Simulation summary

Within rev-vdW-DF2, TePCl (P3m1, no. 156) (remark: without LO-TO splitting) is found to have a top zone-centre optical mode of 343 1/cm.
Ga2NiRh4Cr (P4/mmm, no. 123) was studied in r2SCAN, where its net magnetic moment μ equals 0.64 μB per atom.
orthorhombic sodium borofluoride was studied in r2SCAN, where its lattice constant a equals 6.732 angstrom, its lattice constant b equals 6.052 angstrom, its c lattice constant equals 6.729 angstrom, its calculated density equals 2.660 g cm⁻³ and its mean nearest-neighbour distance equals 1.549 angstrom. In experiments on it, a = 6.842, b = 6.272, c = 6.795 Å (293 K, synchrotron powder XRD, on the paper's own axes) and the density is 2.4 g/cm³ (ferruccite).
Within SevenNet-l3i5 (machine-learned potential), Ag3RhTiHf (P4mm, no. 99) is found to have a frequency of the lowest Γ-point optical mode (negative values denote imaginary frequencies) of 75.74 1/cm.
Within PET-OMat-S (machine-learned potential), ordered Sr2.5Ca0.5Cd2 (P4/mmm, no. 123) is found to have a bulk modulus K of 20 GPa.
In3Ti5 (Cmmm, no. 65) (on the lattice of Ti5Mg3) was studied in r2SCAN, where its elastic Debye temperature θ_D equals 367.3 K.
Within PBEsol, NbTaAl2O8 (Cm, no. 8) (-3% biaxial strain in the (100) plane, other dimensions held) is found to have an electron band mass of 1.45 m_0.
Within MACE-MPA-0 (machine-learned potential), ZnMnIn2F6 (Fm-3m, no. 225) is found to have a longitudinal wave velocity of the polycrystalline aggregate of 4.587 km s⁻¹, a transverse acoustic velocity v_T in polycrystalline form of 2.360 km s⁻¹ and an elastic Debye temperature θ_D of 315.1 K.
dibismuth triselenide (Bi2Se3) (R-3m, no. 166) was studied in r2SCAN, where its E_form equals 0.09 eV atom⁻¹. In the lab, it shows a formation enthalpy of -33.9 kcal/mol (298 K, free-energy function of solid estimated, Knudsen effusion).
Within r2SCAN, SnAl5Pd3Ru3 (Cmm2, no. 35) (+1% biaxial strain in the (001) plane, other dimensions held) is found to have a mean nearest-neighbour distance of 2.603 angstrom, a distance from aluminum to the closest atom in its first coordination shell of 2.561 angstrom and a distance from Al to its farthest first-shell neighbor of 3.216 angstrom.
Sn2PbBaO6 (Pmm2, no. 25) (-1.5% biaxial strain in the (010) plane) was studied in TPSS (remark: doubtful), where its hole effective mass (harmonic mean over directions) equals 1.294 m_0.
Mn2FeIr2CoGa2 (P-4m2) was studied in PBEsol, where its E_form equals -0.23 eV atom⁻¹.
CuGa2PSe2 (I-4m2) was studied in SevenNet-0 (machine-learned potential) (remark: without LO-TO splitting), where its top zone-centre optical mode equals 305 1/cm.
Within PBEsol, MnUBa2S6 (Fm-3m, no. 225) (+1.5% uniaxial strain along [110], other dimensions held) is found to have a net magnetic moment μ of 0.50 μB per atom.
TaLaSrBaO6 (Cm, no. 8) was studied in AM05, where its computed E_g equals 3.62 eV.
Within r2SCAN, Ta5VPt2 (P-4m2) (spins alternating (001) planes) is found to have a net magnetic moment μ of 0.00 μB per atom.
beta-cristobalite silicon(IV) oxide (I-42d, no. 122) (-2.4% biaxial strain in the (100) plane) was studied in HSE06, where its computed E_g equals 7.82 eV. In the lab, unstrained SiO2 (amorphous) shows a band gap of 8.9 eV (approximate).
Co2Cu4Al (C2/m) (-3% biaxial strain in the (001) plane) was studied in PBEsol, where its lattice constant a equals 10.18 angstrom, its lattice constant b equals 2.511 angstrom, its c lattice constant equals 6.317 angstrom, its calculated density equals 8.615 g cm⁻³, its mean nearest-neighbour distance equals 2.400 angstrom and its distance from cobalt to the closest atom in its first coordination shell equals 2.323 angstrom.
Within PBEsol, lead zirconate titanate 50/50 (Pb2ZrTiO6) (Pmm2, no. 25) (+1.5% biaxial strain in the (001) plane) is found to have a lattice constant a of 4.072 angstrom, a lattice constant b of 8.060 angstrom, a c lattice constant of 4.181 angstrom, a calculated density of 7.859 g cm⁻³, a mean nearest-neighbour distance of 2.045 angstrom and a distance from zirconium to the closest atom in its first coordination shell of 1.974 angstrom.
AlMn3Te6 (Pm, no. 6) (at 3 GPa) was studied in LDA, where its net magnetic moment μ equals 0.87 μB per atom.
Within HSE06, Ba2SeH2 (I4/mmm, no. 139) is found to have a computed direct band gap of 3.009 eV.
Within PBEsol, GaSc4YN6 (P2/m, no. 10) (+4.5% uniaxial strain along [100]) is found to have a cell volume per atom of 11.8 Å³/atom.
In4AuY5 (P4/mmm, no. 123) was studied in PET-OMat-S (machine-learned potential), where its polycrystalline shear modulus in the Voigt-Reuss-Hill approximation equals 27.82 GPa, its Young's modulus (Voigt–Reuss–Hill average) equals 72.32 GPa, its elastic constant C11 equals 84.56 GPa, its elastic constant C12 equals 44.28 GPa, its elastic constant C13 equals 52.05 GPa and its elastic constant C33 equals 76.50 GPa.
marcasite-type ruthenium dinitride was studied in HSE06, where its computed E_g equals 0.00 eV.